* VRh (P4/mmm): LDA volume per atom 13 Å³ per atom; vs observed: volume 13.58 Å³/atom (diffraction)
* Ti4CuAl (P4/mmm), +1.5% biaxial strain in the (110) plane: EAM (force field) E(ε) − E(0) 2.492 meV/atom, direction-averaged in-plane stress σip (positive for tension) 1.554 GPa
* Au4 Ge1 (P4/nbm): PET-OMAD-S (machine-learned potential) volume per atom 18 Å³ per atom
* Au1 Cu1 In2 Ni2 (P3m1): PBEsol+DMFT maximum long-time d-shell magnetic moment in the paramagnetic phase 0.085 Bohr magnetons, largest instantaneous d-shell magnetic moment 0.950 Bohr magnetons, quasiparticle mass enhancement 1/Z 1.288